DFT results

At the HSE06 hybrid DFT level, trigonal ZrLi2F6 shows a high-frequency dielectric constant of 2.17, a min. optical phonon freq. (Γ point) of 167 cm-1 and a highest phonon frequency at Γ with the non-analytical term correction of 627 cm-1.
At the r2SCAN meta-GGA level, ordered Rb0.8K1.2TlCl3 [Immm, no. 71] shows a high-frequency dielectric constant of 2.84.
At the r2SCAN meta-GGA level, TaKSe2 [P6_3/mmc, no. 194] shows a high-frequency dielectric constant of 10.70, a min. optical phonon freq. (Γ point) of 35 cm-1 and a highest phonon frequency at Γ with the non-analytical term correction of 267 cm-1.
In experiments on TiSr2O4 (I4/mmm), the electronic permittivity is 4.5 (powder, infrared reflectivity fit). At the r2SCAN meta-GGA level, Ruddlesden-Popper TiSr2O4 [I4/mmm, no. 139] shows a high-frequency dielectric constant of 4.55, a min. optical phonon freq. (Γ point) of 117 cm-1, a highest phonon frequency at Γ with the non-analytical term correction of 727 cm-1 and an average frequency of the IR-active modes of 147 cm-1.
At the r2SCAN meta-GGA level, ordered BaHf0.875Ti0.125O3 [P4mm, no. 99] shows a high-frequency dielectric constant of 4.44, a min. optical phonon freq. (Γ point) of 72 cm-1, a highest phonon frequency at Γ with the non-analytical term correction of 792 cm-1 and an average frequency of the IR-active modes of 146 cm-1.
At the r2SCAN meta-GGA level, anti-K2NiF4-type Ca4P2O shows a high-frequency dielectric constant of 6.50.
At the r2SCAN meta-GGA level, zircon-type NbBO4 shows a high-frequency dielectric constant of 5.46.
At the r2SCAN meta-GGA level, CdAuSeCl [C2/m] shows a high-frequency dielectric constant of 6.17.